When CdS in No. 186 is calculated with PBE, the volume is 26.0 Å³/atom. Experimentally, CdS (F-43m) has a volume of 24.81 Å³/atom (diffraction).
We ran rVV10 on Ge4STeSe2 in No. 6 (-1% biaxial strain in the (001) plane) and found that its volume is 25.3 Å³/atom.
We ran optB88-vdW on Sn2SeTe in No. 166 and found that its volume is 31.5 Å³/atom.
We ran rev-vdW-DF2 on HfC in No. 194 and found that its volume is 13.0 Å³/atom.